Calculated properties

Compound & Space group & Case & Method & Remark & Result & expt. \\
\hline
tetragonal gadolinium copper oxide & I4/mmm, no. 139 & structure optimized with r2SCAN+U & PBEsol+U & on the structure from r²SCAN+U, of the electrons alone, at long wavelengths & refractive index (RI) 2.63; n$_{max}$ − n$_{min}$ 0.654 & - \\
BaGa2Ge2O8 & P21/c & - & DFT-LDA & - & mean atomic volume 15.1 Å^3/atom & volume 15.61 Å³/atom (diffraction) \\
tetragonal RbPb$_{2}$Br$_{5}$ & I4/mcm, no. 140 & - & r2SCAN+rVV10, corrected for spin-orbit coupling & - & E$_{f}$ -1.25 eV/atom & - \\
Na2Ti6O13 & C2/m & - & r2SCAN meta-GGA & - & mean atomic volume 12.2 Å^3/atom & volume 12.20 Å³/atom (diffraction) \\
Ca$_{3}$Fe$_{2}$Si$_{3}$O$_{12}$ garnet & - & - & r2SCAN+U & - & K$_{0}$ 155 GPa & bulk modulus 159 GPa (andradite (garnet), single crystal, single-crystal X-ray diffraction) \\
δ-NbNi$_{3}$ & - & - & HSEsol & - & mean atomic volume 11.6 Å^3/atom & volume 12.44 Å³/atom (diffraction) \\
orthorhombic La$_{3}$Ni & Pnma, no. 62 & - & revTPSS & - & net spin moment 0.00 μB/atom & - \\
pyrite cobalt disulphide & - & - & PET-OMat, Reuss's bound at 300 K, on a structure that the potential relaxed and DFT didn't & - & K$_{0}$ 121 GPa & bulk modulus 118.3 GPa (cattierite, single crystal, linear P-V fit to 3.6 GPa, static compression) \\
monoclinic CsSbSe$_{2}$ & P2$_{1}$/c, no. 14 & after r2SCAN+rVV10 structural relaxation & an optimally tuned hybrid with spin-orbit coupling & - & computed VBM–CBM gap 2.26 eV & - \\
fluorite cadmium difluoride & - & structure relaxed at the r²SCAN level & HSE06 hybrid DFT & on the structure from r²SCAN, of the electrons alone, at long wavelengths & refractive index (RI) 1.59; n$_{max}$ − n$_{min}$ 0.000 & refractive index 1.56 (at 589 nm, 298 K) \\
Cr2GaC & P63/mmc & - & r2SCAN+rVV10 & - & spin contribution to the Cr magnetic moment 1.81 μ_B & - \\
chalcopyrite copper aluminium disulphide & - & - & HSE06 hybrid DFT & - & a 5.338 Å; c 10.482 Å & a = 5.323, c = 10.44 Å (chalcopyrite, 298 K) \\
monoclinic Mg$_{48}$Si$_{34}$O$_{85}$(OH)$_{62}$ & Pm, no. 6 & - & r2SCAN meta-GGA & - & E$_{f}$ -2.46 eV/atom & formation enthalpy -70942 kJ/mol (antigorite, 298 K, natural sample A, slight iron content, drop solution calorimetry) \\
C14 TiCr$_{2}$ & - & - & PBEsol, Reuss's bound at 300 K, on the crystal relaxed again in that & - & K$_{0}$ 208 GPa & bulk modulus 159 GPa (C14) \\
monoclinic zirconium chloride & P2/c, no. 13 & - & DFT (PBE) & - & mean atomic volume 35.7 Å^3/atom & volume 27.82 Å³/atom (diffraction) \\
orthorhombic La$_{3}$CuO$_{2}$S$_{3}$ & Pnma, no. 62 & - & HSEsol & - & a 13.905 Å; lattice constant b 3.900 Å; c 12.408 Å & a = 14.032, b = 3.934, c = 12.521 Å (diffraction, on the paper's own axes) \\
orthorhombic bismuth tungsten oxide & Pca2$_{1}$, no. 29 & - & r2SCANh & - & computed E$_{g}$ (direct) 3.32 eV & - \\
orthorhombic potassium tetrathioantimonate & Cmc2$_{1}$, no. 36 & - & HSEsol & - & computed E$_{g}$ (direct) 3.43 eV & - \\
monoclinic BaGa$_{2}$Si$_{2}$O$_{8}$ & C2/c, no. 15 & - & DFT (PBEsol) & - & clamped-ion dielectric permittivity ε(∞) 2.89 & - \\
NbSbO4 & Pna21 & - & r2SCAN+rVV10 & - & ε$_{s}$ 62.7 & - \\
monoclinic manganese tungsten oxide & P2/c, no. 13 & - & r2SCAN+rVV10 & in its own antiferromagnetic order & net spin moment 0.00 μB/atom & - \\
diamond cubic Si & Fd-3m & - & optB86b-vdW & - & P-wave velocity 8.71 km/s; transverse sound velocity 5.22 km/s; θ$_{D}$ 627 K & longitudinal speed of sound 8.99 km/s (single crystal), transverse speed of sound 5.5 km/s, Debye temperature 640 K (diamond, 300 K) \\
trinickel diborate kotoite & - & - & r2SCAN+D4 & in its own antiferromagnetic order & net spin moment 0.00 μB/atom & - \\
MnP-type chromium monoarsenide & - & - & rVV10 & - & elastic stiffness constant C$_{33}$ 137 GPa; elastic stiffness constant C$_{44}$ 46.2 GPa; elastic stiffness constant C$_{66}$ 105 GPa & - \\